DFT results

## CaPtGe3 (I4mm)
r2SCAN meta-GGA results
N_3d(E_F) of Ca in states/(eV·Ca atom): 0.15
N_5d(E_F) of Pt in states/(eV·Pt atom): 0.21
N_4s(E_F) of Ge in states/(eV·Ge atom): 0.040
N_4p(E_F) of Ge in states/(eV·Ge atom): 0.28

## alpha-V2O5 (Pmmn)
r2SCAN+rVV10 results
pressure coefficient of the band gap dE_g/dP: -92.0 meV/GPa
theoretical V(dE_g/dV): 4.40 eV
theoretical slope of the minimum direct gap vs. ln(V/V_0): 2.40 eV
bulk modulus −V(∂P/∂V): 47.8 GPa
measured: bulk modulus 50 GPa

## TiMo2Sn (Ama2)
r2SCAN meta-GGA results
absorptive part of the interband relative permittivity at 0.5 eV: 88
absorptive part of the interband relative permittivity at 0.75 eV: 62
absorptive part of the interband relative permittivity at 1 eV: 47
absorptive part of the interband relative permittivity at 1.25 eV: 38
absorptive part of the interband relative permittivity at 1.5 eV: 37
absorptive part of the interband relative permittivity at 2 eV: 30

## Ti2NiIr2AgAl2 (P-4m2)
r2SCAN meta-GGA results
absolute value of eQV_zz/h at the nickel nucleus: 1.56 MHz
position of the highest-frequency peak in the nickel NQR spectrum: 0.783 MHz
V_zz(Ag): 1.29 ×10²¹ V/m²
asymmetry parameter η of the Ag EFG tensor: 0.04
V_zz(Al): -0.09 ×10²¹ V/m²
asymmetry parameter η of the Al EFG tensor: 0.84

## CoNi2Ir (I-4m2)
r2SCAN meta-GGA results
magnitude of the Co spin magnetic moment with spin-orbit coupling: 2.11 μB
magnitude of the Ni spin magnetic moment with spin-orbit coupling: 0.82 μB
magnitude of the Ir spin magnetic moment with spin-orbit coupling: 0.80 μB
net μ_spin (SOC): 4.33 μB per formula unit

## Sc3Hf4N8 (C2/m)
r2SCAN meta-GGA results
⟨q_Bader⟩(Sc): 1.86 e
⟨q_Bader⟩(Hf): 2.30 e
⟨q_Bader⟩(N): -1.85 e

## Ni2MnAl (P4/mmm)
r2SCAN meta-GGA results
density of states at the Fermi energy: 0.33 per eV per atom

## TaRuRhGa (I-4m2)
r2SCAN meta-GGA results
unscreened free-electron (Drude) plasma energy: 4.61 eV
lowest unscreened intraband plasma energy over electric-field directions: 1.59 eV
lowest volume plasmon energy E_p: 19.92 eV
absorptance averaged over the solar spectrum in the opaque limit: 46 %
luminous transmittance of a 10 nm thick film: 18 %
hyperbolic spectral bandwidth Δ(ħω): 1.06 eV

## Fr2PbF6 (P-3m1)
HSE06 hybrid DFT results
theoretical minimum direct energy gap: 5.61 eV
theoretical E_g^SOC: 5.21 eV
theoretical lowest direct bandgap including spin-orbit interaction: 5.21 eV

## NbV3Se2S6 (Pmm2)
r2SCAN+rVV10 results
magnetization M: 0.00 Bohr magnetons per atom

## AgPoF6 (Fm-3m)
r2SCAN meta-GGA results
lightness (L*): 43
color coordinate a*: 52
CIELAB yellow-blue coordinate b*: 69
CIELAB chroma C*: 87

## FeNi2 (I4_1/amd)
r2SCAN meta-GGA results
magnetization M: 1.48 Bohr magnetons per atom
measured: FeNi2 (alloy, Fm-3m): saturation moment per atom 1.444 μB (2 K, SQUID)